| Crystal | Symmetry | System | Theory | Result | experiment |
|---|---|---|---|---|---|
| boron phosphide (BP) | - | 2D slab | WC | mean in-plane stiffness (2D Young's modulus) 128.7 N/m | - |
| Fe₃Mn | No. 123 | - | DFT-PBEsol | V/N 10.7 A^3/atom | - |
| TiCaCl₅ | No. 15 | uniaxial strain ε = +1.5% along [001] | DFT-PBEsol | computed bandgap energy 0.00 eV | - |
| Nb₂Zr₂HfN₅ | No. 107 | under 20 GPa pressure | DFT-PBEsol | lattice parameter a 3.098 Å; c-axis lattice parameter 21.95 Å; D_calc 9.724 g cm⁻³; mean nearest-neighbour distance 2.175 Å; shortest Nb–X distance (X in the first shell) 2.191 Å; d_max from Nb to its first coordination shell 2.218 Å | - |
| α′-InAg₃ | - | uniaxial strain ε = +2% along [001] | DFT-PBE | computed bandgap energy 0.00 eV | - |
| alpha-PbF2 | Pnma | -1% biaxial strain in the (010) plane | DFT-PBEsol | me* 0.88 m₀ | - |
| SnGeSi₂O₈ | No. 6 | - | DFT-r2SCAN | harmonic mean of the directional hole effective masses 1.388 m₀ | - |
| molybdenum phosphide (MoP) | No. 109 | - | DFT-PBE | V/N 14.6 A^3/atom | MoP (P-6m2): volume = 14.35 Å³/atom (diffraction) |